First-principles data

vdW-DF-C09 run on Fe7CoPdNi5 [#99], ε_biax = -1% in the (001) plane finished: magnetization M = 1.61 μ_B/atom
MACE-MPA-0 (machine-learned potential) run on Ge3Sn [#115], ε_biax = +2% in the (100) plane finished: volume = 26.7 Å³/atom
PBE+D3 run on InGa5Se4S2 [#8], ε_biax = +3.6% in the (100) plane finished: direction-averaged hole mass mh (harmonic mean) = 0.212 m0
r2SCANh run on MgZn2O3 [#156] finished: theoretical VBM–CBM gap = 2.57 eV; vs lab value: MgZn2O3 (alloy, P63mc): band gap 3.99 eV (film, optical transmission)
MACE-MPA-0+D3(BJ) (machine-learned potential) run on MgScGaO4 [#160], uniaxially strained by +1% along [0001], zero transverse strain finished: strain-induced change in total energy = 0.839 meV/atom, uniaxial normal stress (compression negative) = 2.342 GPa
GGA-PBE run on zinc-blende GaN [F-43m], +0.75% biaxial strain in the (001) plane finished: volume = 11.8 Å³/atom; vs lab value: unstrained GaN (P63mc): volume 11.52 Å³/atom (diffraction)
SevenNet-l3i5+D3(BJ) (machine-learned potential) run on ice XI (H2O) finished: energy relative to the I41/amd phase = -30.39 meV/atom
PET-OMat-S (machine-learned potential) run on Ga3As2Sb [#156] finished: volume = 25.9 Å³/atom